Al2 Cu1 Ir2 Ni1 (P4mm) (-3.6% uniaxial strain along [110], other dimensions held) was studied in DFT (r2SCAN), where its density of states within about 0.4 eV of the Fermi level equals 0.482 states/eV per atom and its uniaxial stress, positive in tension equals -16.05 GPa. Hf1 In2 Pt12 Zr1 (I4/mmm) (+1.5% biaxial strain in the (110) plane) was studied in DFT-PBEsol, where its density of states within about 0.4 eV of the Fermi level equals 0.491 states/eV per atom, its energy relative to the unstrained cell equals 6.125 meV/atom and its mean in-plane stress, positive in tension equals 3.951 GPa. Cu4O3 (I41/amd) (-1.6% biaxial strain in the (110) plane) was studied in DFT (r2SCAN) (remark: doubtful: the average over energy may be far from the value at the Fermi level itself, and can even change the other way), where its density of states within about 0.4 eV of the Fermi level equals 0.173 states/eV per atom and its spin polarisation near the Fermi level equals -6.10 %. Fe1 La1 O3 (R-3c) (spins parallel) was studied in DFT (LDA), where its density of states within about 0.4 eV of the Fermi level equals 0.553 states/eV per atom, its spin polarisation near the Fermi level equals -62.29 % and its largest spin moment on one atom equals 2.365 μB. When Fe1 La1 O3 (Pnma) is measured, the ordered moment is 3.77 μB (powder, for Fe, time-of-flight neutron diffraction).